First-principles data

Q: What does r2SCAN give for cubic CdSe [F-43m, no. 216]?
A: The calculated least direct gap is 1.02 eV.
When it is measured, the band gap is 1.7 eV (sphalerite, 300 K, direct).

Task: estimate the r2SCAN+rVV10 result for orthorhombic BaAg2SiS4 [I222, no. 23].
Answer: calculated least direct gap 1.63 eV
In the lab, BaAg2SiS4 (I-42m) shows a smallest direct gap of 2.7 eV (powder, diffuse reflectance).

Q: What does HSE06 give for triclinic CuTe8S7O32 [P1, no. 1]?
A: The calculated least direct gap is 3.40 eV.

Task: estimate the HSE06 result for rhombohedral Ag3ScCl6 [R-3, no. 148].
Answer: calculated least direct gap 4.35 eV

Task: estimate the HSE06 result for Ga3BN4 [Cm].
Answer: calculated least direct gap 3.64 eV

Task: estimate the r2SCAN result for triclinic Au9Ge2O8(NO3) [P1, no. 1].
Answer: calculated least direct gap 0.12 eV

Q: What does HSE06 give for monoclinic C2F4 [P21/c, no. 14]?
A: The calculated least direct gap is 6.66 eV.

Task: estimate the HSE06 result for orthorhombic CsYCdSe3 [Cmcm, no. 63].
Answer: calculated least direct gap 3.10 eV, calculated band gap with spin-orbit coupling 2.97 eV, density 4.88 g/cm³ and energy above competing phases -5 meV/atom
When it is measured, the optical gap is 2.54 eV (for light along the 11.1 Å axis, at an unstated temperature, by optical absorption, on a single crystal) and the density is 5.114 g/cm³ (orthorhombic, 153 K, calculated from X-ray cell).

Q: What does HSE06 give for DyHCl2 [P63/mmc] (remark: 4f levels left out)?
A: The calculated least direct gap is 5.38 eV and the calculated band gap with spin-orbit coupling is 5.33 eV.

Q: What does HSE06 give for BaSn2P2 [R-3m]?
A: The calculated least direct gap is 0.22 eV and the calculated band gap with spin-orbit coupling is 0.18 eV.

Q: What does HSE06 give for tetragonal GdAuTe2 [P-421m, no. 113]?
A: The calculated least direct gap is 0.87 eV.

Q: What does HSE06 give for tetragonal LiCuIn2Te4 [I-4, no. 82]?
A: The calculated least direct gap is 1.52 eV and the calculated band gap with spin-orbit coupling is 1.26 eV.

Task: estimate the HSE06 result for orthorhombic Ga2VO4 [Imma, no. 74].
Answer: calculated least direct gap 0.79 eV

Task: estimate the HSE06 result for tetragonal PbO [P4/nmm, no. 129].
Answer: calculated least direct gap 2.81 eV, calculated band gap with spin-orbit coupling 2.55 eV, density 8.30 g/cm³ and energy above competing phases -172 meV/atom
As measured, it has a smallest direct gap of 2.84 eV (300 K, optical absorption), a band gap of 1.92 eV (α-PbO litharge, tetragonal) and a density of 9.36 g/cm³ (litharge).

Q: What does HSE06 give for triclinic CuZn3AlS5 [P1, no. 1]?
A: The calculated least direct gap is 3.14 eV.

Task: estimate the r2SCAN+rVV10 result for monoclinic Ba2SnS4 [P21/c, no. 14].
Answer: calculated least direct gap 2.41 eV